CeRhIn5 in P4/mmm, -3.6% biaxial strain in the (001) plane by MACE-MPA-0 (machine-learned potential) -> energy relative to the unstrained structure 25.61 meV atom⁻¹, average in-plane stress (tensile positive) -5.020 GPa
TiSi$_2$C$_3$ in I$\bar{4}$m2, No. 119, (001)-plane biaxial strain: +2%, cell clamped out of plane by DFT (LDA) -> calculated direct gap E$_g$,dir 0.833 eV
Ni-Ti compound NiTi$_2$ in Fm$\bar{3}$m, No. 225 by RPBE (remark: without LO-TO splitting) -> ω$_{max}$(Γ) 246 cm-1
GaAlNAs in I-4m2 by DFT-PBE -> calculated VBM–CBM gap 0.00 eV
tungsten disulfide, isolated sheet by DFT-HSE06 -> calculated direct gap E$_g$,dir 2.584 eV
Sr3GaNbO7 in I4mm, -2% biaxial strain in the (001) plane by MACE-MPA-0 (machine-learned potential) -> V/N 14.2 A^3/atom
SrTiO3 in P4mm by rigid-ion Morse (force field) (remark: doubtful) -> V/N 12.1 A^3/atom; vs measured: SrTiO3 (Pm-3m): volume = 11.91 Å³/atom (diffraction)
Ti3Al in P63/mmc, -1.5% biaxial strain in the (0001) plane by DFT-PBEsol -> lowest ω$_{opt}$(Γ) (< 0 if imaginary) 144.5 cm-1
ordered In$_{0.2}$Ga$_{0.8}$As in R3m, No. 160, +1.6% strain along the [1$\bar{1}$00] axis, no transverse cell relaxation by DFT-PBE -> calculated VBM–CBM gap 0.00 eV; vs measured: In0.2Ga0.8As (alloy, F-43m): band gap = 1.13 eV (film, 300 K, direct, epitaxial single crystal on (100) GaAs, n = 1e17 to 1e18 cm-3, electroreflectance)
Ca2H3NO6 in P-62m by DFT-PBEsol (remark: doubtful: the cell is unstable against strain in DFT) -> modulus of elasticity (Hill average) 73.38 GPa, polycrystalline Poisson's ratio ν (Hill average) 0.321, aggregate compressional wave velocity V$_P$ 6.178 km/s, aggregate shear-wave velocity V$_S$ 3.171 km/s, Θ$_D$ (elastic) 496.1 K
SnGeSi in Imm2, No. 44, biaxial ε$_∥$ = -1.6%, (100) plane by DFT-PBE -> V/N 25.9 A^3/atom
Lu-Pd-In compound LuPdIn in P$\bar{6}$2m, No. 189, biaxial ε$_∥$ = -2%, (0001) plane by DFT-PBE -> N(E) within ~0.2 eV of E$_F$ 0.634 states/eV per atom
Ti-Rh compound TiRh in P4/mmm, No. 123, (110)-plane biaxial strain: -3%, cell clamped out of plane by DFT-PBEsol -> N(E) within ~0.2 eV of E$_F$ 1.193 states/eV per atom, mean magnitude of the group velocity on the Fermi surface 3.708 10⁵ m/s
GaAlO3 in R-3, R-3 order with 38% unlike pairs by DFT-PBEsol -> E$_{form}$ -2.55 eV atom⁻¹
InSbSeTe2, sheet, -0.5% biaxial strain in its plane by DFT-PBE -> calculated VBM–CBM gap 0.55 eV
CsGa7 in R-3m, -4.5% uniaxial strain along [1-100] by MS2 -> V/N 22.5 A^3/atom; vs measured: unstrained CsGa7 (R-3m): volume = 22.97 Å³/atom (diffraction)
titanium niobium nitride (Ti$_5$NbN$_6$) in P$\bar{3}$m1, No. 164 by SevenNet-0 (machine-learned potential) -> lowest ω$_{opt}$(Γ) (< 0 if imaginary) 92.69 cm-1
VPt$_2$Se$_4$Te$_2$ in P$\bar{3}$m1, No. 164, biaxial ε$_∥$ = -1%, (0001) plane by PBE+D3(BJ) -> calculated VBM–CBM gap 0.00 eV
CaIn2 in P63/mmc, +2.4% biaxial strain in the (0001) plane by DFT-r2SCAN -> unit-cell edge length a 5.021 Å, c-axis length 7.725 Å, density ρ 5.312 g cm⁻³, mean nearest-neighbor separation 3.093 Å, shortest Ca–X distance (X in the first shell) 3.288 Å, longest Ca–neighbour distance in the first coordination sphere 3.862 Å; vs measured: unstrained CaIn2 (CaIn2 type, P63/mmc): a = 4.9, c = 7.75 Å
Cs$_2$Zn$_3$N$_2$S in P6/mmm, No. 191 by MACE-MPA-0 (machine-learned potential) -> elastic stiffness coefficient c$_{11}$ 55.21 GPa, elastic stiffness coefficient c$_{12}$ 57.50 GPa, elastic stiffness coefficient c$_{13}$ -2.55 GPa, elastic stiffness coefficient c$_{33}$ 33.86 GPa, elastic stiffness coefficient c$_{44}$ -7.33 GPa
Mg-Pd-Zn compound Mg$_2$PdZn in P4/mmm, No. 123, ε_[110] = -3%, uniaxial by DFT-PBEsol -> lowest ω$_{opt}$(Γ) (< 0 if imaginary) 107.2 cm-1
indium fluoride (In$_2$F) in P$\bar{3}$m1, No. 164 by DFT (LDA) (remark: doubtful: it includes the strain energy of another functional's geometry) -> E$_{form}$ -1.01 eV atom⁻¹
Sn$_3$SSe$_3$Te$_2$, isolated sheet by DFT-r2SCAN -> mean nearest-neighbor separation 2.730 Å, vertical height h between the lowest and highest atoms 3.382 Å, unit-cell edge length a 3.918 Å, lattice constant b 20.26 Å, average nearest-neighbor distance at the 6-coordinate Sn site 2.775 Å
D019 MoRh$_3$ by DFT-r2SCAN (remark: doubtful) -> N(E) within ~0.2 eV of E$_F$ 0.791 states/eV per atom